First-principles data

At the r2SCAN level, ScCoAl5 (P4/mmm, #123) (elements: metals) shows a formation energy E_f of the most favorable swap defect between two different elements of 2.75 eV. According to r2SCAN, NdMnSi (P4/nmm) has a ΔHf of -0.62 eV/atom. According to r2SCAN, Zr3CdN (Pm-3m, #221) has an atomic volume of 18.2 Å³/atom. At the HSE06 level, Ca15HgAl24O52 (R3m) shows a computed band gap with SOC of 4.81 eV. According to r2SCAN, Fe8Co2Si (C2/m) has a compression modulus of 181 GPa. At the r2SCAN+rVV10 level, the (102) surface of silver antimony diselenide (AgSbSe2) (Pnma, #62) (remark: perhaps lowered by a distortion) shows a surface energy σ of 0.38 J m⁻². At the the study of a defect (r2SCAN, against HSE06's band edges) level, the N interstitial in Ga4TiO8 (C2/m, #12) shows a defect formation energy for a midgap Fermi level, minimized over the allowed atomic chemical potentials of 4.60 eV and a ΔEf of the interstitial (EF at mid-gap, μ of the pure element) of 3.57 eV. According to r2SCAN+rVV10, Tl2HgCl8 (C2/m) (orbitals: Cl Hg Tl) has a computed ΔE (lowest direct gap − fundamental gap, free-standing 1L) of 0.00 eV, a monolayer ionization potential of 7.94 eV, a ΔE_vac across an isolated layer of 0.00 eV, a computed band gap increase from bulk to freestanding monolayer of 0.54 eV and an areal magnetization of an isolated monolayer of 0 μB per nm². According to a fit to the RPA's screening (on r2SCAN's bands), BiSc3S6 (P2_1/m, #11) has a reciprocal screening length of 1.29 Å⁻¹. At the DD-r2SCANH with spin-orbit coupling level, Ba2GeAs2 (P21/c) shows a computed band-gap energy of 1.02 eV. According to r2SCAN+rVV10, HfTa2C3(105) surface (Immm, #71) has an electron work function of 3.36 eV. At the r2SCAN+rVV10 level, Cu2BeSiTe4 (I-4) shows a ΔHf of -0.19 eV/atom. According to r2SCAN, SrCu3Sb2 (C2/m, #12) has an atomic volume of 21.1 Å³/atom. At the r2SCAN+rVV10 level, Al2Si2O7 (C2/c, #15) shows a ΔHf of -3.19 eV/atom. When Al2Si2O7 (phase not stated) is measured, the formation enthalpy is -767.5 kcal/mol (298 K). At the RPA, on RPBE's structures level, the (100) surface of PtSbTe (P213) (sites: 1) shows a RPA adsorption energy of O of 1.49 eV, an adsorption energy of CO in the random phase approximation of -0.32 eV and a RPA relative adsorption energy Ead(O) − Ead(CO) of 1.81 eV. At the r2SCAN level, TlV3O8 (P21/m) shows an atomic volume of 13.7 Å³/atom. When it is measured, the volume is 13.55 Å³/atom (diffraction). According to r2SCAN+rVV10, RhGa15Ge4Sb8Te4 (Cm, #8) has a compression modulus of 56 GPa. According to r2SCAN+rVV10, HfTaC2 (R-3m, #166) has a net magnetization of 0.00 μ_B/atom. According to r2SCAN+rVV10, the (100) surface of Cu2HgSiTe2Se2 (C2) has an ionization energy of 4.84 eV. At the r2SCAN level, HfTiO4 (P-421m) shows an electron self-trapping energy of 0.53 eV, a self-trapped electron level depth of 1.40 eV and an electron self-trapping energy at a metal or metalloid site of 0.53 eV. At the r2SCAN level, Lu3P2S(10-12) surface (P-3m1, #164) shows an Ead (intact NH3, r2SCAN) of -1.07 eV. According to r2SCAN, Ti3MoRh (Cmcm, #63) (remark: the magnetic order is undecided) has a net magnetization of 0.00 μ_B/atom. According to r2SCAN, YbAl2Ge2 (P-3m1) has a compression modulus of 68 GPa. According to r2SCAN, the (2-1-12) surface of Mg2Al7 (P-31m) has a surface energy σ of 0.86 J m⁻².